{"formula": "GeSi4C5", "sg": "R3m", "xc": "SevenNet-l3i5+D3(BJ) (machine-learned potential)", "remark": "without LO-TO splitting", "ω_max(Γ) [cm-1]": 907}
{"formula": "cubic spinel Ge3N4", "xc": "LDA", "calculated minimum direct band gap [eV]": 1.892}
{"formula": "SrHf3O6", "sg": "P4/mmm", "xc": "MACE-MPA-0 (machine-learned potential)", "remark": "without LO-TO splitting", "ω_max(Γ) [cm-1]": 741}
{"formula": "Al4P3As", "sg": "P-4m2", "xc": "GFN1-xTB (tight binding)", "mean atomic volume [A^3/atom]": 21.5}
{"formula": "Ti3V2CN4", "sg": "R3m", "case": "at 12 GPa", "xc": "PBEsol", "near-Fermi-level density of states (DOS, window half-width ≈ 0.2 eV) [states/eV per atom]": 0.463}
{"formula": "Cd2SeS", "sg": "P-4m2", "case": "+1.5% biaxial strain in the (001) plane", "xc": "SevenNet-0 (machine-learned potential)", "mean atomic volume [A^3/atom]": 28.3}
{"formula": "trigonal Li2ZrF6", "case": "+1% biaxial strain in (0001), no Poisson relaxation", "xc": "RPBE", "remark": "doubtful", "electron band mass [m0]": 5.07}
{"formula": "rhombohedral Sb", "case": "-0.75% [1-100] uniaxial strain", "xc": "r2SCAN", "remark": "doubtful", "near-Fermi-level density of states (DOS, window half-width ≈ 0.2 eV) [states/eV per atom]": 0.061}
{"formula": "RuNbO4", "sg": "Cmmm", "case": "under 10 GPa", "xc": "PBE", "remark": "doubtful", "maximum spin magnetic moment on a single atom [Bohr magnetons]": 0.315}
{"formula": "TiVS4", "sg": "P-3m1", "xc": "PBE+D3(BJ)", "mean atomic volume [A^3/atom]": 16.9}
{"formula": "rock-salt SnTe", "xc": "LDA", "mean atomic volume [A^3/atom]": 30.5, "measured": "volume 31.11 Å³/atom (diffraction)"}
{"formula": "PtNiSi2", "sg": "Pmn21", "case": "+0.75% uniaxial strain along [010]", "xc": "PBE", "near-Fermi-level density of states (DOS, window half-width ≈ 0.2 eV) [states/eV per atom]": 0.271}